| formula | symmetry | system | functional | remark | result | measured |
|---|---|---|---|---|---|---|
| tetragonal HfZrMoCu | P4mm | - | SevenNet-0 (machine-learned potential) | doubtful: it relaxed to a cell whose proportions differ from the given one's by over 8% | elastic modulus C44 13.83 GPa; ν_VRH 0.424; polycrystalline longitudinal elastic wave velocity vl 3.610 km s⁻¹; speed of sound (shear waves, polycrystal) 1.308 km s⁻¹; Debye temperature from elastic constants 168.1 K | - |
| hexagonal ordered W0.75Mo0.25Se2 | P-6m2 | +1.2% isotropic strain within the (0001) plane | r2SCAN+rVV10 | - | lattice parameter a 3.341 angstrom; lattice parameter c 26.13 angstrom; ρ_calc 8.411 g/cc; mean NN distance 2.538 angstrom; shortest Se–X distance (X in the first shell) 2.535 angstrom; longest Se bond length in the first coordination shell 2.539 angstrom | - |
| β-Li3Sb | - | - | WC | doubtful: it includes the strain energy of another functional's geometry | enthalpy of formation -0.66 eV/atom | - |
| monoclinic NaNiO2 | P2_1/c | +1.5% shear deformation between [100] and [010] | PBEsol+SOC | - | average DOS within approximately ±0.2 eV of the Fermi level 0.209 states/eV per atom; maximum local spin moment 0.704 μB; maximum absolute local orbital moment 0.041 μB | unstrained NaNiO2 (monoclinic Jahn-Teller distorted layered structure, C2/m): ordered moment 1 μB (powder, for Ni, neutron diffraction) |
| MAX-phase Nb2GaC | - | - | PET-MAD-S 1.6 (machine-learned potential) | - | lowest optical phonon frequency at Γ (imaginary shown as negative) 77.85 cm^-1 | - |
| L1₂-ordered Pt3Ag | - | +0.8% isotropic strain within the (001) plane | HSE | - | computed Eg 0.00 eV | - |
| MnNi5P | P4/mmm | - | HSE | doubtful | enthalpy of formation -0.37 eV/atom | - |
| trigonal In2Se | P-3m1 | -1.5% isotropic strain within the (11-20) plane | GGA-PBEsol | - | lowest optical phonon frequency at Γ (imaginary shown as negative) 88.06 cm^-1 | - |